Volume, by material and method

C4H14Li2O12P4 (C2/c): calculated: r2SCAN+rVV10 9.31 Å³/atom | measured: 9.78 Å³/atom (293 K, diffraction)
C4H5N5O4 (Pc): calculated: r2SCAN+rVV10 9.36 Å³/atom | measured: 9.87 Å³/atom (170 K, diffraction)
CaCu5-type YCu5: calculated: DFT (PBEsol) 14.31 Å³/atom; r2SCAN meta-GGA 14.54 Å³/atom; DFT-LDA 13.75 Å³/atom; DFT (PBE) 15.14 Å³/atom; RPBE 15.62 Å³/atom | measured: 14.81 Å³/atom (diffraction); 14.76 Å³/atom (diffraction)
C6H2N3Cl3 (P21): calculated: r2SCAN+rVV10 13.88 Å³/atom | measured: 14.43 Å³/atom (80 K, diffraction)
C5H2BrI2N (P21/c): calculated: rVV10 18.01 Å³/atom; vdW-DF3-opt1 17.38 Å³/atom; r2SCAN+D3(BJ) 18.36 Å³/atom; HSE06+D3(BJ) 17.97 Å³/atom; DFT-LDA 16.87 Å³/atom | measured: 18.93 Å³/atom (299 K, diffraction)
C12H10Cu2N4O8 (P21/c): calculated: r2SCAN+rVV10 9.62 Å³/atom | measured: 10.39 Å³/atom (293 K, diffraction)
PtC10N2H8Cl4 (P-1): calculated: r2SCAN+rVV10 12.33 Å³/atom | measured: 13.56 Å³/atom (150 K, diffraction); 12.78 Å³/atom (150 K, diffraction)
Sr2H3B5O11 (C2): calculated: r2SCAN meta-GGA 9.86 Å³/atom | measured: 9.86 Å³/atom (296 K, diffraction)
KPt2S3 (R-3m): calculated: HSE06 hybrid DFT 23.47 Å³/atom; DFT (PBE) 24.09 Å³/atom; MACE-MPA-0 (machine-learned potential) 23.77 Å³/atom; r2SCAN meta-GGA 23.21 Å³/atom; DFT (PBEsol) 22.76 Å³/atom | measured: 22.63 Å³/atom (diffraction)
SbPS4 (P-1): calculated: r2SCAN+rVV10 25.64 Å³/atom | measured: 25.58 Å³/atom (293 K, diffraction)
La4In5S13 (Pbam): calculated: r2SCAN+D4 23.5 Å³/atom; DFT (PBEsol) 23.02 Å³/atom; DFT-LDA 22.63 Å³/atom; SevenNet-0 (machine-learned potential) 24.16 Å³/atom; r2SCAN meta-GGA 23.76 Å³/atom | measured: 23.38 Å³/atom (diffraction)
Ba3AlS4Cl (Pnma): calculated: r2SCAN+rVV10 27.36 Å³/atom; r2SCAN meta-GGA 27.88 Å³/atom | measured: 27.31 Å³/atom (296 K, diffraction)